[PBE+D3(BJ)] rhombohedral gallium sulfide (GaS) (#160), 2D sheet, thickness of 4 layers: electron affinity = 4.0 eV
[LDA+U] TiO2 (Pnma), (001) surface, 18.0 Å film: electron affinity = 3.8 eV; vs experimental value: TiO2 (rutile, P42/mnm): electron affinity = 3.9 eV (approximate)
[HSE06@PBE] trigonal indium gallium nitride (InGaN2) (#156), (11-20) slab, 10.1 Å thick film: electron affinity = 4.4 eV
[PBE+D3] beta-InSe, 2D sheet, 1-layer-thick film: electron affinity = 4.4 eV; vs experimental value: InSe (layered, R3m): electron affinity = 4.45 eV (few layers)
[HSE06@PBE] K2MgCl4 (I4/mmm), (100) surface, 12.3 Å film: electron affinity = 1.5 eV
[MS2] wurtzite AlAs, (11-20) slab, 16.2 Å thick film: electron affinity = 3.7 eV; vs experimental value: AlAs (F-43m): electron affinity = 3.5 eV (approximate value)
[LDA] alpha-quartz SiO2 (P3221), (0001) surface, 9.1 Å film: electron affinity = 5.1 eV; vs experimental value: SiO2 (phase not stated): electron affinity = 0.9 eV
[PBE] layered hexagonal AlN (#194), (11-20) slab, 16.5 Å thick film: electron affinity = 2.5 eV; vs experimental value: AlN (P63mc): electron affinity = 1.9 eV
[HSE06] rhombohedral CdHgSTe (#160), (11-20) slab, 8.7 Å thick film: electron affinity = 4.2 eV
[PW91] γ-CuBr (#216), (110) slab, 11.8 Å thick film (remark: doubtful: the cells may differ in a second way, such as a distortion that only some of them made, so their differences needn't come from the stated change): electron affinity = 4.0 eV
[PBE0@PBE] beta-Li5AlO4, (010) slab, 12.8 Å thick film: electron affinity = 1.1 eV
[PBE+D3(BJ)] monoclinic tin platinum sulfide (SnPtS4) (#10), 2D sheet, thickness of 4 layers: electron affinity = 4.9 eV